Computed values

* AlLiCs2Cl6 [Fm-3m, #225], Pb_Al, 1 out of 4: DFT-LDA (remark: doubtful: the moment doesn't fit the electron count, so bands are partly filled on this k-mesh) net spin magnetisation per cell 0.729 Bohr magnetons, max. atomic spin moment ms 0.147 Bohr magnetons
* InZn2Ba4 [R-3m, #166], (11-20) face, thickness t = 8.6 Å: HSE electron work function 2.5 eV
* Sn2Nb [I4/mmm, #139], (001) face, thickness t = 18.5 Å: r2SCAN+D3(BJ)-ATM calculated band gap 0.0 eV; vs experimental value: bulk Sn2Nb (Fddd): band gap = 0 eV (a metal, no gap)
* ScTeI, S_Te in a sheet, 1 out of 12: r²SCAN (remark: doubtful) ionization potential 5.6 eV
* AgBi2Se3Cl [P21/m]: HISS calculated minimum direct energy gap 1.837 eV
* PuO2 [Fm-3m], neutral H interstitial, 24-atom cell: r²SCAN (remark: doubtful: the cells may be in different spin or electronic states, so their differences needn't come from the stated change) average DOS within approximately ±0.4 eV of the Fermi level 0.413 states/eV per atom
* Mg2C3 [P2_1/c, #14], F_C (2-fold site), 1 out of 18: optB88-vdW net spin magnetisation per cell 1 Bohr magnetons, max. atomic spin moment ms 0.339 Bohr magnetons
* CsGeBiBr6 [P312], S substituting for Br, 1 in 18: DFT-LDA net spin magnetisation per cell 1 Bohr magnetons, max. atomic spin moment ms 0.295 Bohr magnetons
* perovskite SnCaO3: HISS+SOC calculated minimum direct energy gap 5.261 eV
* MoAl5 [C2/c], Mn substituting for Al (next to 9 Al and 3 Mo), 1 in 30: r²SCAN cell length a 8.498 angstrom, length of lattice vector b 4.907 angstrom, c-axis length 9.169 angstrom, average distance from the dopant site to its 12 nearest neighbors 2.772 angstrom, ΔV/V (per-atom volumes) -0.022 %
* Ni3Ti-type Pt3Ti, (0001) face, thickness t = 15.7 Å: HSE calculated band gap 0.0 eV
* AuPdPt2Ba6 [R3, #146], Cu_Pt (site 1 of 2), 1 out of 6: r2SCAN+rVV10 average DOS within approximately ±0.4 eV of the Fermi level 0.592 states/eV per atom
* Ti3Rh2NiGaAl2 [Amm2], neutral Ti vacancy (site 2 of 2), 27-atom cell: GGA-PBEsol average DOS within approximately ±0.4 eV of the Fermi level 0.676 states/eV per atom
* CsTlBr2 [R-3m], neutral Tl interstitial, 28-atom cell: DSH calculated largest gap near EF 2.665 eV, calculated gap between the highest occupied and lowest unoccupied levels 2.036 eV, net spin magnetisation per cell 1 Bohr magnetons, max. atomic spin moment ms 0.179 Bohr magnetons
* CrLiCs2Br6 [P-3m1, #164], (11-20) face, thickness t = 11.2 Å: vdW-DF2 net magnetic moment μ 0.3 Bohr magnetons per atom
* AlW5Ta6 [C2/m, #12]: HSE average DOS within approximately ±0.4 eV of the Fermi level 0.576 states/eV per atom
* In4MnMgSe3S5 [Cm, #8]: GGA-PBEsol calculated density 4.814 g/cm3, nearest-neighbor distance averaged over all atoms 2.533 angstrom, cell length a 13.28 angstrom, length of lattice vector b 7.717 angstrom, c-axis length 7.679 angstrom, β (conventional cell) 124.9 °
* Cu2Al2Ti [R-3m, #166]: MACE-MPA-0 (machine-learned potential) Debye temperature (elastic) 291.4 K
* Ni4PdMn [F-43m, #216], Ni_Pd (q = 0), 24-atom supercell: GGA-PBEsol average outward relaxation of the first-neighbor shell around the defect -0.026 angstrom, maximum host-atom displacement Δr_max 0.031 angstrom
* Mo2S2SeTe, P_Se in a sheet, 1 out of 6: HSE calculated largest gap near EF 1.104 eV, calculated gap between the highest occupied and lowest unoccupied levels 0.639 eV, net spin magnetisation per cell 1 Bohr magnetons, max. atomic spin moment ms 0.260 Bohr magnetons
* Sn4NbTi [I4/mcm, #140], Mo_Nb, 1 out of 4: r²SCAN cell length a 6.916 angstrom, c-axis length 11.24 angstrom, average distance from the dopant site to its 10 nearest neighbors 2.874 angstrom, ΔV/V (per-atom volumes) -1.084 %
* Ti3InS6 [P-3m1], Cl substituting for S (site 1 of 3), 1 in 24: SevenNet-0 (machine-learned potential) (remark: doubtful: it includes the strain energy of another functional's geometry) energy of substitution -0.5 eV
* Sn2ZnHf6 [P-62m, #189], (10-10) face, thickness t = 13.2 Å: HISS electron work function 4.0 eV
* Au2CsP [Cmcm, #63]: HSE12 calculated minimum direct energy gap 1.870 eV